r2SCAN run on Ag2 S6 Sb3 [No. 12] finished: bandwidth of hyperbolic dispersion = 0.02 eV, average imaginary part of the interband relative permittivity (800–2500 nm) = 3.8
r²SCAN+U run on Mn3 Ni1 O8 Zn2 [No. 12] finished: E_hull = 15 meV atom⁻¹, density ρ = 5.47 g/cm^3
r2SCAN run on As2 Mn1 Ni7 [No. 139] finished: per-atom electron population of the occupied Mn(3d) states = 5.6, manganese 3d band centre (filled states only, Fermi level at zero) = -2.75 eV, per-atom electron population of the occupied Ni(3d) states = 8.9, nickel 3d band centre (filled states only, Fermi level at zero) = -2.08 eV, per-atom electron population of the occupied As(4s) states = 1.6, arsenic 4s band centre (filled states only, Fermi level at zero) = -12.74 eV
r2SCAN run on Ni6 S5 [No. 36] finished: average Bader volume per Ni atom = 10.7 Å³, average Bader volume per S atom = 18.2 Å³
r²SCAN+rVV10 run on Sr1 Te8 Y6 [No. 225] finished: per-atom electron population of the occupied Y(4d) states = 2.1, per-atom electron population of the occupied Te(5s) states = 1.7, tellurium 5s band centre (filled states only, Fermi level at zero) = -12.38 eV, per-atom electron population of the occupied Te(5p) states = 4.6, tellurium 5p band centre (filled states only, Fermi level at zero) = -4.03 eV
r²SCAN+U shifted to the HSE06 gap run on Ag1 F6 Ni1 [No. 148] finished: ordinary refractive index at 589 nm = 1.38, real part of the refractive index for E ∥ c at 589 nm = 0.97
r2SCAN run on Pt1 Rh2 Zn3 Zr3 [No. 189] finished: formation enthalpy = -0.8 eV per atom
r2SCAN run on Eu1 K1 O12 P4 [No. 14] finished: V/N = 14 A^3/atom; vs measured: volume = 13.45 Å³/atom (296 K, diffraction)
HSE06 run on Ho1 O2 Rb1 [No. 166] (remark: 4f levels left out) finished: calculated direct gap Eg^dir = 5.30 eV
r2SCAN run on Ge4 In2 Ir4 La1 [No. 121] finished: electric field gradient Vzz at La = 5.93 ×10²¹ V/m², η of the EFG at La = 0.00, absolute value of the nuclear quadrupole coupling constant of lanthanum = 29.5 MHz, highest pure quadrupole resonance frequency of lanthanum = 6.33 MHz, electric field gradient Vzz at In = 22.5 ×10²¹ V/m², η of the EFG at In = 0.82
r2SCAN run on Ga4 Pt1 Y1 [No. 2] finished: electric field gradient Vzz at Y = 1.87 ×10²¹ V/m², η of the EFG at Y = 0.96
r²SCAN+rVV10 run on Ag1 B2 O6 P1 [No. 15] finished: Pugh ratio (K/G) = 1.76, longitudinal elastic wave velocity (vl) = 4.63 km/s, transverse acoustic velocity = 2.63 km/s, average speed of sound = 2.92 km/s, Debye temp. = 390 K, glass limit of κ_lat = 1.1 W/mK
r2SCAN run on Cu5 Nb1 Pd6 [No. 65] finished: imaginary part of the interband dielectric function at 3 eV = 14, imaginary part of the interband dielectric function at 5 eV = 5.9
r2SCAN run on Ba3 Ni2 Sn7 [No. 65] finished: electric field gradient Vzz at Ni = -2.37 ×10²¹ V/m², η of the EFG at Ni = 0.45, absolute value of the nuclear quadrupole coupling constant of nickel = 9.27 MHz, highest pure quadrupole resonance frequency of nickel = 4.79 MHz
r²SCAN+U run on NiSeO4·H2O [C2/c] finished: G-modulus = 29.7 GPa, elastic modulus = 76.5 GPa, ν = 0.29, density ρ = 3.91 g/cm^3, bulk modulus of elasticity = 56.5 GPa, elastic anisotropy (universal index) = 0.87; vs measured: density = 3.932 g/cm³ (298 K, X-ray density, X-ray powder diffraction)
r²SCAN+rVV10 run on Ba2 Mn2 O1 Sb2 [No. 194] finished: absolute value of the nuclear quadrupole coupling constant of antimony = 114 MHz, highest pure quadrupole resonance frequency of antimony = 34.3 MHz, electric field gradient Vzz at O = 4.40 ×10²¹ V/m², η of the EFG at O = 0.03, absolute value of the nuclear quadrupole coupling constant of oxygen = 2.72 MHz, highest pure quadrupole resonance frequency of oxygen = 0.817 MHz
r2SCAN run on Al1 Au1 Sc1 Zn1 [No. 216] (remark: metallic, and in good metals electrons carry most of the heat) finished: Pugh ratio (K/G) = 3.04, longitudinal elastic wave velocity (vl) = 4.45 km/s, transverse acoustic velocity = 2.13 km/s, average speed of sound = 2.39 km/s, Debye temp. = 278 K, glass limit of κ_lat = 0.74 W/mK
r2SCAN run on Ir3 La2 Ru1 Si4 [No. 115] finished: mean Bader charge on lanthanum atoms = 1.59 e, mean Bader charge on ruthenium atoms = -0.86 e, mean Bader charge on iridium atoms = -1.54 e, mean Bader charge on silicon atoms = 0.57 e
r²SCAN+rVV10 run on As2 Ba1 Cd1 Mg1 [No. 156] finished: electron effective mass in the ab plane = 0.11 m₀, electron effective mass me* along the c direction = 0.17 m₀
r2SCAN run on LaRuPF [P4/nmm] finished: worst-axis resistivity scaling figure of merit ρ0 × λ = 73.5 ×10⁻¹⁶ Ω m², current spin polarization = 7 %
r2SCAN run on Ag1 F12 Tl4 Zn3 [No. 229] finished: V/N = 15 A^3/atom
r²SCAN+rVV10 run on Be1 Gd1 Rb1 Te3 [No. 63] finished: net magnetic moment μ = 0.0 μB/atom
r2SCAN run on In1 Yb2 [No. 62] finished: imaginary part of the interband dielectric function at 0.5 eV = 60, imaginary part of the interband dielectric function at 0.75 eV = 33, imaginary part of the interband dielectric function at 1 eV = 30, imaginary part of the interband dielectric function at 1.25 eV = 29, imaginary part of the interband dielectric function at 1.5 eV = 23, imaginary part of the interband dielectric function at 2 eV = 18
r2SCAN run on Al2 Fe2 Hf1 Ir2 Zr1 [No. 115] finished: absolute value of the nuclear quadrupole coupling constant of zirconium = 0.182 MHz, highest pure quadrupole resonance frequency of zirconium = 0.055 MHz, electric field gradient Vzz at Fe = -0.23 ×10²¹ V/m², η of the EFG at Fe = 0.97
r2SCAN run on B1 Mg1 Pd3 [No. 8] finished: average Bader volume per Mg atom = 5.8 Å³, average Bader volume per Pd atom = 19.1 Å³, average Bader volume per B atom = 6.9 Å³
r2SCAN run on ScRuRhSb [F-43m] finished: electronic DOS at the Fermi energy = 0.39 per eV per atom
r2SCAN run on RhPt2Al2 [Cmmm] (remark: elastically unstable) finished: density ρ = 12.6 g/cm^3
r2SCAN run on Cd1 Pt2 Zn1 [No. 123] (remark: metallic, and in good metals electrons carry most of the heat) finished: electronic thermal conductivity κe at 300 K estimated using the Wiedemann-Franz law = 210 W/mK, Pugh ratio (K/G) = 2.83, longitudinal elastic wave velocity (vl) = 4.14 km/s, transverse acoustic velocity = 2.03 km/s, average speed of sound = 2.28 km/s, Debye temp. = 272 K, glass limit of κ_lat = 0.73 W/mK
r2SCAN run on La2 Ni1 Si3 [No. 191] finished: V/N = 21 A^3/atom
r2SCAN run on Ag1 Sn1 Y2 [No. 11] finished: formation enthalpy = -0.6 eV per atom
HSE06 run on Ag1 Ba1 F6 Hg1 [No. 1] finished: calculated energy gap = 3.0 eV
r2SCAN run on TlTaO4 [P2/c] finished: average electron effective mass = 0.77 m₀